Calculated properties

When Ag_Fe in L12-ordered PtFe3 (1 in 24) is calculated with MS1, the density of states within about 0.4 eV of the Fermi energy is 0.829 states/eV per atom, the spin polarization ratio near the Fermi energy is -58.47 % and the highest spin magnetic moment among all atomic sites is 2.984 μ_B.
We ran r2SCAN on ordered Cd0.8Hg0.2Se(100) surface (I-4m2, tetragonal) (4.3 Å film) and found that its surface energy γ is 0.28 J/m^2.
When the (100) surface of Ta2Pd4Au3 (C2/m) (8.4 Å film) is calculated with r2SCAN, the average distance from each atom to its closest neighbor is 2.648 Å, the height difference between the highest and lowest nuclei in the film is 7.248 Å and the smallest interatomic separation is 2.533 Å.
When AlAgTe2(100) surface (Pmn21, orthorhombic) (8.8 Å film) is calculated with PBEsol, the valence band maximum below the vacuum level is 5.39 eV.
We ran r2SCAN on ordered Ba1.5Sr0.5Ir4CuSb3 (Fmm2, orthorhombic) and found that its density of states within about 0.4 eV of the Fermi energy is 0.543 states/eV per atom and its mixing energy relative to Sr2Ir4CuSb3 and Ba2Ir4CuSb3 in the P-4m2 structure is 0.923 meV per atom.
When Ga_Zn in ZnRh9W2 (P4/mmm, tetragonal) (1 in 4) is calculated with r²SCAN+D3(BJ)-ATM, the energy of substitution is -0.73 eV.
When AlSiO3 (P-31m, trigonal) is calculated with PBEsol, the bulk modulus K is 157 GPa.
We ran LDA on MoNa2F6 (P-31m, trigonal) and found that its calculated energy band gap is 0.00 eV.
We ran r2SCAN on a slab model of the (110) surface of CoIr2 (about 9 Å thick ({100} on the underlying cubic axes), with Fe for the outermost Co) (remark: doubtful) and found that its WF is 5.27 eV.
We ran HSE12s+SOC on HfSb2 (P4/nmm, tetragonal) and found that its volume per atom is 24.0 A^3/atom. In the lab, HfSb2 (Pnnm) shows a volume of 24.00 Å³/atom (diffraction).
When a neutral O interstitial in Ti2SbS (R3m) (52-atom cell, from the pure elements) is calculated with LDA (remark: doubtful: it includes the strain energy of another functional's geometry), the formation energy is -2.56 eV.
We ran PBEsol on Pb_In in Ga2InN3 (Pmn21, orthorhombic) (1 in 4) and found that its energy of substitution is 2.15 eV.
When a two-dimensional (2D) nanosheet of PbBaI (R-3m, rhombohedral) (2 layers) is calculated with rev-vdW-DF2 (remark: doubtful), the WF is 4.73 eV.
When IrMoTaTi(110) surface (F-43m, cubic) (6.6 Å film) is calculated with HSE06, the WF is 4.65 eV.
We ran PET-OMAD-S (machine-learned potential) on Cu_Nb in C15 Cr2Nb (Fd-3m, cubic) (1 in 8) and found that its energy of substitution is 1.19 eV.
We ran HISS on a two-dimensional (2D) nanosheet of GeI2 (R-3m, rhombohedral) (3 layers) and found that its calculated lowest direct bandgap is 3.034 eV and its direction-averaged hole mass mh (harmonic mean) is 1.245 m_0. As measured, bulk GeI2 (P-3m1) has a band gap of 2.59 eV (optical measurement).
We ran HSE06 on Ga4NiCoBa2 (P-1, triclinic) and found that its calculated energy band gap is 0.00 eV.
When CdPb4S3Se2(11-20) surface (R3m, rhombohedral) (8.3 Å film) is calculated with r2SCAN, the conduction band minimum below the vacuum level is 3.17 eV.
We ran SevenNet-0 (machine-learned potential) on Sc3Se2S (Immm) and found that its volume per atom is 19.7 A^3/atom.
When Cr2AsPS8 (Cm, monoclinic) is calculated with SCAN+rVV10, the volume per atom is 20.6 A^3/atom.
We ran PBEsol on Au2InSb(11-20) surface (P-6m2, hexagonal) (4.3 Å film) (remark: doubtful) and found that its density of states within about 0.2 eV of the Fermi energy is 0.635 states/eV per atom.
We ran PBEsol on Ga3MgBa(100) surface (I-4m2, tetragonal) (6.8 Å film) and found that its surface energy γ is 0.91 J/m^2.
We ran r²SCAN+SOC on V_Nb^× (site 3 of 5) in ordered Ta0.125Nb0.875As0.125P0.875 (P2, monoclinic) (32-atom cell) and found that its density of states within about 0.4 eV of the Fermi energy is 0.391 states/eV per atom.
When a neutral Se vacancy in a sheet of CaMgP2Se6 (30-atom cell) is calculated with AM05 (remark: doubtful), the valence band maximum below the vacuum level is 6.23 eV.
We ran HSE06+D3(BJ) on V_Se^× (site 2 of 5) in ordered TiSnS0.5Se3.5 (P1, triclinic) (36-atom cell, from the pure elements) (remark: doubtful: it includes the strain energy of another functional's geometry) and found that its formation energy is 0.34 eV.
When V_Ba^× in Pt2YBaP2 (P-3m1, trigonal) (24-atom cell, from the pure elements) is calculated with mBEEF (remark: doubtful: it includes the strain energy of another functional's geometry), the formation energy is 3.72 eV.
When Sn_Al (site 3 of 3) in Al4Au3MgCa2 (C222, orthorhombic) (1 in 12) is calculated with BEEF-vdW (remark: doubtful: it includes the strain energy of another functional's geometry), the energy of substitution is -0.14 eV.
When Sn_Sb in Ga2Zr5Sb (Fmmm, orthorhombic) (1 in 4) is calculated with r2SCAN, the energy of substitution is 0.76 eV.
When V_Sn^× (site 4 of 4) in Sn5Ge7 (P2, monoclinic) (24-atom cell, Sn-rich) is calculated with r2SCAN, the formation energy is 2.73 eV.
When the (100) surface of Mn2Hg5 (P4/mbm) (14.6 Å film) is calculated with r²SCAN+rVV10, the magnetic moment is 1.21 μB per atom.
When Al2Co2RhIrMn2 (P-4m2, tetragonal) is calculated with r2SCAN, the density of states within about 0.4 eV of the Fermi energy is 0.625 states/eV per atom, the spin polarization ratio near the Fermi energy is 28.21 % and the highest spin magnetic moment among all atomic sites is 3.295 μ_B.
We ran MGGAC on Al10As8BiP (P-4) and found that its conduction-band effective mass is 0.31 m_0.